Cu1 Ni1 O4 Sr2 (space group P4₂/mcm) by DFT-r2SCAN => formation energy per atom -1.94 eV/atom
LiAgB2S5 (space group C2221) by TASK => calculated TASK lowest direct band gap minus fundamental band gap 0.06 eV
BaNdV2O6 (space group P4/mmm) by DFT-PBE (remark: 4f moments left out) => net spin moment 0.00 μB per atom
Bi2 F2 Hf1 O4 (space group I4/mmm) by DFT-HSE06 => volume 13.2 Å^3/atom
Ag1 Te2 Tl3 (space group P2₁/m) by r2SCAN+rVV10 => volume 30.5 Å^3/atom; vs experimental value: Ag1 Te2 Tl3 (P21/c): volume = 30.15 Å³/atom (diffraction)
Mn1 O6 Rh1 Sr2 (space group Cmc2₁) by DFT-r2SCAN => largest local moment 2.39 μB, saturation magnetization 0.19 T, E(lowest non-FM order) − E(FM) 44 meV per magnetic atom
O5 P1 Sn1 V1 (space group P1̄) by DFT-r2SCAN => volume 12.6 Å^3/atom
B2 S4 Zn1 (space group Pc) by DFT-r2SCAN => volume 15.7 Å^3/atom
B1 Be1 Li2 (space group F4̄3m) by DFT-PBE => volume 8.6 Å^3/atom
zinc fluorotitanate (ZnTiF₆) (space group R3̄) by DFT-r2SCAN => net spin moment 0.00 μB per atom
Co2BeAl2 (space group I4/mmm) by DFT-PBE => largest local moment 0.08 μB, saturation magnetization 0.03 T, magnitude of the spin polarization at the Fermi level 5 %, E(lowest non-FM order) − E(FM) 0.0 meV per magnetic atom
delafossite copper scandium oxide (space group R3̄m) by DFT-r2SCAN => net spin moment 0.00 μB per atom
Co1 F8 Sb1 (space group P1̄) by r2SCAN+U => theoretical density 4.07 g cm⁻³, formation energy ΔE_cp relative to the most competing phases 15 meV per atom
Li6 Np1 O6 (space group R3̄m) by DFT-r2SCAN => oxidation potential vs. Li metal 2.93 V, reduction limit V_red (vs. Li) 1.21 V, gravimetric capacity from lithium released in the initial oxidation step 72 mAh/g, Li capacity of the first reduction step 143 mAh/g
Ce1 O5 Yb4 (space group I4/m) by r2SCAN+U => volume 14.1 Å^3/atom
hexagonal manganese monoantimonide by DFT-r2SCAN => largest local moment 3.88 μB, saturation magnetization 1.00 T, magnitude of the spin polarization at the Fermi level 4 %, E(lowest non-FM order) − E(FM) 77 meV per magnetic atom; vs experimental value: ordered moment = 3.3 μB (NiAs type, powder, for Mn, 293 K, magnetic form factor extrapolated to zero scattering vector, neutron diffraction), saturation magnetisation = 0.892 T (hexagonal)
Br1 Cl5 Pd3 (space group P1̄) by DFT-HSE06 => calculated smallest direct gap 2.29 eV
Eu1 S2 (space group I4/mcm) by r2SCAN+rVV10 => formation energy per atom -1.67 eV/atom
Si2H5Cl2 (space group P1) by r2SCAN+D4 => formation energy per atom -0.33 eV/atom
Cr1 S2 Ti1 (space group P3̄m1) by DFT-PBE => net spin moment 0.00 μB per atom
Al1 Cs1 O4 Ti1 (space group Imm2) by DFT-r2SCAN => volume 18.4 Å^3/atom
Al1 Cu1 Rb4 Te4 (space group I222) by r2SCAN+rVV10 => volume 37.5 Å^3/atom
Mn1 Si2 Zr2 (space group P4/mbm) by DFT-r2SCAN => largest local moment 3.42 μB, saturation magnetization 0.37 T, magnitude of the spin polarization at the Fermi level 39 %, E(lowest non-FM order) − E(FM) 45.2 meV per magnetic atom
NaVF4 (space group I41md) by r2SCAN+rVV10 => formation energy per atom -3.21 eV/atom